1. Ga₇AlN₅P₃ [Pm, #6], neutral nitrogen self-interstitial (Nᵢ), 32-atom host supercell, chemical potentials taken from the elemental phases: PBEsol formation energy E_f 2.25 eV
2. anti-ThCr2Si2-type La₂BiO₂, strontium incorporated on the bismuth sublattice (Sr_{Bi}), 1 out of 5: r²SCAN unit-cell edge length a 4.164 Å, unit-cell parameter c 13.99 Å, mean dopant-site bond length (CN = 20) 3.857 Å, relative change in mean atomic volume 2.530 %
3. Li₂Tl [Cmcm, #63], cadmium incorporated on the thallium sublattice (Cd_{Tl}), 1 out of 12: r2SCAN+SOC density of states N(E) averaged over approximately EF ± 0.4 eV 0.280 states/eV per atom
4. SrCaRhGa, (11-20) film, about 11 Å thick (on the ordered crystal's own axes): PBEsol theoretical Eg 0.00 eV
5. CsRb₃Li₄Si₂O₈ [P1, #1]: MS-PBEl (remark: doubtful: it includes the strain energy of another functional's geometry) enthalpy of formation -2.16 eV per atom
6. Y₅Rh₂Au [Fmmm, #69], indium incorporated on the gold sublattice (In_{Au}), 1 out of 4: HISS density of states N(E) averaged over approximately EF ± 0.4 eV 0.641 states/eV per atom
7. VOCl [Pmmn], sheet, 1 layer: HSE06 (remark: doubtful: this k-mesh is coarse for a metal) ionization potential (IP) 7.13 eV
8. Hf₂ZrS₄Se₂ [P3m1, #156], tellurium incorporated on the selenium sublattice (Te_{Se}) (next to 3 Hf), 1 out of 8: r2SCAN+rVV10+SOC substitutional energy 0.97 eV
9. NbV₃N₅ [Cm, #8]: AM05 (remark: doubtful: it includes the strain energy of another functional's geometry) enthalpy of formation -1.27 eV per atom
10. SrCuBi [P6₃/mmc, #194]: HSE06 theoretical smallest direct gap 0.192 eV
11. RbCdSbBr3Cl3 [P1]: optPBE-vdW (remark: doubtful: it relaxed to a cell whose proportions differ from the given one's by over 8%) enthalpy of formation -1.32 eV per atom
12. Mg3Al [Fmmm]: LDA density of states N(E) averaged over approximately EF ± 0.4 eV 0.405 states/eV per atom
13. Sn₄AsTe₇ [P3̄m1, #164], bromine incorporated on the tellurium sublattice (Br_{Te}) (site 4 of 4), 1 out of 21: HSE06 (remark: doubtful: it includes the strain energy of another functional's geometry) substitutional energy -0.80 eV
14. MnSb2O6 [P-31m]: HSE12s maximum spin magnetic moment on a single atom 4.571 Bohr magnetons [lab value: MnSb2O6 (P321): ordered moment 4.12 μB (for Mn, 6 K, neutron powder diffraction)]
15. LaPdZn [Pnma], Hg substituting for Zn, 1 in 8: MS-PBEl density of states N(E) averaged over approximately EF ± 0.4 eV 0.645 states/eV per atom
16. TiHf₅NbC₇ [Cm, #8], neutral hafnium vacancy defect (Vac_{Hf}) (site 5 of 5), 42-atom host supercell, chemical potentials taken from the elemental phases: HSE06 (remark: doubtful: it includes the strain energy of another functional's geometry) formation energy E_f 11.02 eV
17. GaAl₄PAs₄(0 1 0) surface [Cm, #8], 8.0 Å thick: LDA electron affinity χ 4.40 eV
18. ZrIn₆ [Fm3̄m, #225], magnesium incorporated on the indium sublattice (Mg_{In}), 1 out of 24: r2SCAN+SOC density of states N(E) averaged over approximately EF ± 0.4 eV 0.492 states/eV per atom
19. HfAuIn [Cmcm, #63], copper incorporated on the gold sublattice (Cu_{Au}), 1 out of 10: r²SCAN unit-cell edge length a 3.416 Å, b-axis lattice constant 22.07 Å, unit-cell parameter c 3.396 Å, mean dopant-site bond length (CN = 8) 2.877 Å, relative change in mean atomic volume -0.923 %
20. Mn₂CuAs₂O₈(0 0 1) surface [P1̄, #2], 6.2 Å thick: r²SCAN mean nearest-neighbor separation 1.755 Å, vertical distance between the film's topmost and bottommost nuclei 4.786 Å, shortest interatomic distance d_min 1.664 Å
21. TiNbSb [P4/nmm, #129]: PBEsol theoretical Eg 0.00 eV
22. Nb₂CoRuAl [C2/c, #15]: PBEsol mean atomic volume 15.1 Å³/atom
23. CuPN₂ [I4̄2d, #122], iron incorporated on the phosphorus sublattice (Fe_{P}), 1 out of 8: r²SCAN unit-cell edge length a 4.467 Å, unit-cell parameter c 7.848 Å, mean dopant-site bond length (CN = 4) 1.901 Å, relative change in mean atomic volume 2.313 %
24. MoW₃S₆ [Pm, #6]: SOGGA11 mean atomic volume 16.1 Å³/atom